First-principles data

In experiments on BaCu2Se2 (Pnma), the optical gap is 1.8 eV (roughly, at room temperature, by optical transmission and diffuse reflectance, on a polycrystal). Calculations on BaCu2Se2 (11-20) (space group P-3m1, #164) (8.3 Å film) with HISS+SOC yield a theoretical band gap Eg of 2.24 eV.
With WC, we obtain for Mg2Rh (001) (space group Cmcm, #63) (13.4 Å film) a theoretical band gap Eg of 0.00 eV.
Calculations on Cs2Rb2OAt2 (space group I4/mmm, #139) with r2SCAN yield a theoretical band gap Eg of 1.33 eV.
Calculations on rhombohedral HoOF with HSE06 yield a theoretical band gap Eg of 6.30 eV.
With r2SCAN, we obtain for V2W7 (space group P-3m1) a theoretical band gap Eg of 0.00 eV.
With BEEF-vdW, we obtain for Ti4Mo (space group P21/m) a theoretical band gap Eg of 0.00 eV.
Calculations on Co3Pt (100) (space group I4/mmm, #139) (7.2 Å film) with HSEsol yield a theoretical band gap Eg of 0.00 eV.
Calculations on Ca2PdAl3 (10-10) (space group P63/mmc, #194) (4.8 Å film) with r2SCAN+SOC yield a theoretical band gap Eg of 0.00 eV.
With HSE06, we obtain for Sr2Pd (100) (space group I4/mcm, #140) (3.7 Å film) a theoretical band gap Eg of 0.00 eV.
Calculations on Sr3AlGaAs4 (space group C2, #5) with r2SCAN yield a theoretical band gap Eg of 1.36 eV.
Calculations on SeS7 (space group P1, #1) with r2SCAN+D3(BJ) yield a theoretical band gap Eg of 1.80 eV.
Calculations on Hf8Ni4AsP3 (space group Cm, #8) with r2SCAN yield a theoretical band gap Eg of 0.00 eV.
Calculations on FrLuS2 (11-20) (space group R-3m, #166) (6.0 Å film) with HSE06 yield a theoretical band gap Eg of 2.52 eV.
With HSE06, we obtain for Zn2WO4 (001) (space group C2/c, #15) (6.5 Å film) (remark: doubtful: the cells may differ in a second way, such as a distortion that only some of them made, so their differences needn't come from the stated change) a theoretical band gap Eg of 2.63 eV.
Calculations on Mg6ZnHgSe6Te2 (space group Cm, #8) with DSH yield a theoretical band gap Eg of 2.74 eV.
Calculations on Zr2ZnSi (010) (space group Amm2, #38) (7.6 Å film) with rev-vdW-DF2 yield a theoretical band gap Eg of 0.00 eV.
As measured, Ag2SO3 (P21/c) has an optical gap of 3.31 eV (powder, UV-vis diffuse reflectance). Calculations on Ag2SO3 (space group P21/c, #14) with HSE12 yield a theoretical band gap Eg of 4.21 eV.
With WC, we obtain for BeZnTe2 (010) (space group Pmc21, #26) (21.4 Å film) a theoretical band gap Eg of 1.67 eV.
With QSGW, we obtain for Na2BaSrB2O6 (space group Cm, #8) a theoretical band gap Eg of 7.58 eV.
Calculations on the (100) surface of Sr2CuOsO6 (space group I4/m) (5.3 Å film) with HISS yield a theoretical band gap Eg of 1.94 eV.
With optB88-vdW, we obtain for NP-LaPdSn (001) (4.0 Å film) a theoretical band gap Eg of 0.00 eV.
Experimentally, CrI3 (R-3) has an optical gap of 1.51 eV (film, 2 layers, 10 K, transmission absorption spectroscopy). Calculations on a 2D sheet of rhombohedral CrI3 (1 layer) with HSE06+D3(BJ) yield a theoretical band gap Eg of 1.94 eV.
Calculations on La2GeI2 (space group R-3m, #166) with HISS yield a theoretical band gap Eg of 0.84 eV.
Calculations on Fe6IrPtAl8 (space group I4/mmm) with BEEF-vdW yield a theoretical band gap Eg of 0.00 eV.
Calculations on ScNi2Zn (space group P4/mmm, #123) with TM yield a theoretical band gap Eg of 0.00 eV.
Calculations on Sr2OsH6 (110) (space group Fm-3m, #225) (10.7 Å film) with PBEsol yield a theoretical band gap Eg of 1.83 eV.
With r2SCAN, we obtain for RhCo2NiAg2 (space group P1, #1) a theoretical band gap Eg of 0.00 eV.
Calculations on Ta3Mn3Co3AlGa2 (space group Imm2, #44) with HSE06 yield a theoretical band gap Eg of 1.24 eV.
Calculations on Nb3Zr3GeSi2 (space group P-62m, #189) with PBEsol yield a theoretical band gap Eg of 0.00 eV.
With SG4, we obtain for Cd4HgSe2Te3 (010) (space group R3m, #160) (6.7 Å film) a theoretical band gap Eg of 1.32 eV.
With HSEsol, we obtain for LaGa3Al (100) (space group I4mm, #107) (9.0 Å film) a theoretical band gap Eg of 0.00 eV.
Experiment gives MgSe (zinc blende, F-43m) a band gap of 4.05 eV (300 K). With HISS+SOC, we obtain for NiAs-type MgSe a theoretical band gap Eg of 3.70 eV.